Task: estimate the GGA-PBEsol result for rutile-type SiO2 (remark: doubtful).
Answer: energy difference ΔE with respect to the Ima2 phase 56.30 meV/atom

Task: estimate the GGA-PBE result for WCu (Pm-3m) (remark: without LO-TO splitting).
Answer: highest-frequency Γ mode without LO–TO splitting 198 cm⁻¹

Task: estimate the GGA-PBEsol result for ThFe2 (Fd-3m) (ferromagnetic order).
Answer: computed energy band gap 0.00 eV

Q: What does r²SCAN give for Zn5SSe3Te (Imm2)?
A: The formation energy from the elements is -0.79 eV atom⁻¹.

Q: What does GGA-PBE give for WC-type NbN (P-6m2) (-3.6% biaxial strain in the (10-10) plane, other dimensions held) (remark: without LO-TO splitting)?
A: The highest-frequency Γ mode without LO–TO splitting is 623 cm⁻¹.

Q: What does GGA-PBE give for alpha-Si3N4 (P31c) (+1.5% biaxial strain in (0001), no Poisson relaxation)?
A: The computed energy band gap is 4.42 eV.
Experiment gives unstrained Si3N4 (P31c) an optical gap of 5.6 eV (powder, diffuse reflectance edge).

Q: What does PBE+D3 give for rhombohedral Sb ((0001)-plane biaxial strain: +1.2%) (remark: without LO-TO splitting)?
A: The highest-frequency Γ mode without LO–TO splitting is 142 cm⁻¹.
Experimentally, Sb (R-3m) has a highest zone-centre phonon of 150 cm⁻¹ (at room temperature, by Raman spectroscopy, on crystalline antimony of 99.999% purity).

Q: What does r²SCAN give for cubic BaCl2 (Fm-3m)?
A: The computed energy band gap is 6.10 eV.

Q: What does GGA-PBEsol give for Sc2O2Se (I4/mmm)?
A: The formation energy from the elements is -2.97 eV atom⁻¹.

Q: What does SCAN give for CoNiSi4 (R-3m) ((10-10)-plane biaxial strain: +2%)?
A: The density of electronic states g(E) within roughly 0.4 eV on either side of the Fermi level is 0.196 states/eV per atom.

Task: estimate the LDA result for SnSi2Ge3 (P3m1).
Answer: cell parameter a 4.017 Å, c 9.863 Å, ρ_calc 4.732 g/cc, average distance from each atom to its closest neighbor 2.412 Å, minimum first-shell distance around Ge 2.364 Å and maximum distance from Ge to its first-shell neighbors 2.615 Å

Task: estimate the vdW-DF-cx result for ordered KCl0.8I0.2 (R-3m).
Answer: lowest zone-centre optic mode frequency (negative when imaginary) 39.77 cm⁻¹

Task: estimate the GGA-PBE result for HfSnO4 (F-43m).
Answer: ρ_calc 3.331 g/cc, average distance from each atom to its closest neighbor 1.937 Å, cell parameter a 8.964 Å and mean Sn-site bond distance (CN = 4) 1.946 Å

Task: estimate the HSE06@PBE result for YGa3Al4N8 (Pm).
Answer: computed minimum direct band gap 3.873 eV

Q: What does GGA-PBE give for Mg4S2SeTe (P3m1) ((0001)-plane biaxial strain: -1.5%)?
A: The lowest zone-centre optic mode frequency (negative when imaginary) is 35.09 cm⁻¹.

Task: estimate the GGA-PBEsol result for GaAl2P3 (P3m1) (-2.4% biaxial strain in the (0001) plane).
Answer: average ε∞ 8.952